Simulation summary

hexagonal Al₂NI in P6̄m2, no. 187 by rVV10 → formation energy per atom -0.37 eV atom⁻¹
tetragonal InGa₃Al₂P₆ in P4̄m2, no. 115 by PET-OMat-S (machine-learned potential) → formation energy per atom -0.45 eV atom⁻¹
orthorhombic Pb₃SSe₂ in Immm, no. 71 by LDA → formation energy per atom -0.54 eV atom⁻¹
BaNi2PAs in P4mm, spins ferromagnetic by rVV10 (remark: doubtful: it includes the strain energy of another functional's geometry) → formation energy per atom -0.60 eV atom⁻¹
trigonal InScNAs in P3m1, no. 156 by PET-OMat-S (machine-learned potential) → formation energy per atom -0.59 eV atom⁻¹
L12 NbZn₃ in Pm3̄m, no. 221 by PBEsol → formation energy per atom -0.17 eV atom⁻¹
InGaAlSb3 in Imm2 by LDA → formation energy per atom -0.12 eV atom⁻¹
hexagonal Gd₂Zn₆Ge₃ in P6̄2m, no. 189 by PBE+U → formation energy per atom -0.37 eV atom⁻¹
tetragonal Pb₂ZrTiO₆ in P4/mmm, no. 123 by PBEsol (remark: doubtful) → formation energy per atom -2.45 eV atom⁻¹
LiBeP in P4/nmm by PBEsol (remark: doubtful: it includes the strain energy of another functional's geometry) → formation energy per atom -0.60 eV atom⁻¹
delta-TaN in Fm-3m by PBEsol → formation energy per atom -1.06 eV atom⁻¹ [observed: TaN (hexagonal): formation enthalpy -251 kJ/mol (298 K)]
orthorhombic HfTaSi in Pnma, no. 62 by TPSS (remark: doubtful: it includes the strain energy of another functional's geometry) → formation energy per atom -0.73 eV atom⁻¹
tetragonal SrAl₂NbO₆ in I4̄2m, no. 121 by r2SCAN → formation energy per atom -2.96 eV atom⁻¹
In3Bi in Fm-3m by PET-MAD-S 1.6 (machine-learned potential) → formation energy per atom 0.05 eV atom⁻¹
trigonal CdZn₃S₄ in P3m1, no. 156 by MACE-MPA-0 (machine-learned potential) → formation energy per atom -0.75 eV atom⁻¹
KCdCl3 in Pm-3m by PBEsol → formation energy per atom -1.44 eV atom⁻¹ [observed: KCdCl3 (Pnma): formation enthalpy -844.7 kJ/mol (298 K, quoted from Glushko's handbook)]